Crystal, Space group, System, Method, Remark, Result, experiment
MgCdSSe, Cm, "neutral Mg vacancy (next to 1 S and 3 Se), 36-atom cell", PBEsol+SOC, "doubtful: the moment doesn't fit the electron count, so bands are partly filled on this k-mesh", cell spin magnetic moment 1.722 μB; largest local magnetic moment (spin contribution) 0.213 μB; magnitude of the largest atomic orbital magnetic moment 0.026 μB, -
Ga5InRb4, "Imm2, No. 44", -, HSE, -, formation energy from the elements -0.13 eV/atom, -
Co2Rh, "P4/nmm, No. 129", "(001) slab, 10.4 Å film", r²SCAN, -, N(E) within ~0.2 eV of E_F 1.031 states/eV per atom; spin polarization near the Fermi level -64.27 %; largest local magnetic moment (spin contribution) 2.034 μB, -
W2VSi6, "C222, No. 21", "(001) slab, 6.4 Å film", r2SCAN+SOC, -, E_vac − E_F 4.29 eV, -
Mg2SrF6, "P-31m, No. 162", "(11-20) slab, 10.5 Å film", r²SCAN, -, electron affinity (EA) 1.78 eV, -
SnPS3, -, "Tl substituting for Sn in a sheet, 16.7% Tl", HSE, "doubtful: the k-mesh, or the interpolation on it, may be too coarse", electron affinity (EA) 5.63 eV, -
Ti2HfN3, "P4/nmm, No. 129", "S substituting for N (next to 6 Ti), 1 in 24", r²SCAN, -, N(E) within ~0.4 eV of E_F 0.383 states/eV per atom, -
PdAg2O2, "C2/m, No. 12", -, GGA-PBEsol, -, computed max. energy gap near E_F 0.320 eV; computed ε(lowest unoccupied) − ε(highest occupied) 0.320 eV, -
ZnK4Sb2, "R-3m, No. 166", "(11-20) slab, 11.9 Å film", HSE, -, ⟨d_NN⟩ 3.053 Å; z_max − z_min of the slab's atomic positions 8.980 Å; shortest interatomic distance 2.489 Å, -
Zn2Ca2SiGe, "P-6m2, No. 187", "neutral Ca vacancy, 24-atom cell", HSE, -, N(E) within ~0.4 eV of E_F 0.339 states/eV per atom, -
dichromium boride (Cr2B), "Fddd, No. 70", -, r²SCAN, -, computed E_gap 0.00 eV, "band gap 0 eV (a metal, no gap)"
ilmenite-type nickel titanate, -, "Cu substituting for Ni, 12.5% Cu", WC, not the ground state; doubtful, computed max. energy gap near E_F 0.613 eV; computed ε(lowest unoccupied) − ε(highest occupied) 0.000 eV, -
Cu3Mg2Ge, "R-3m, No. 166", "As substituting for Ge, 1 in 4", r²SCAN, -, N(E) within ~0.4 eV of E_F 0.251 states/eV per atom, -
GaRuCrV, "F-43m, No. 216", -, rev-vdW-DF2, doubtful: it includes the strain energy of another functional's geometry, formation energy from the elements -0.20 eV/atom, -
Ga2Cu2ScMg, "P-3m1, No. 164", "(11-20) slab, 4.2 Å film", HSE, doubtful: it includes the strain energy of another functional's geometry, surface formation energy 1.29 J/m^2, -
Sn3Ge2, "Cm, No. 8", -, HSE03, -, N(E) within ~0.4 eV of E_F 0.393 states/eV per atom, -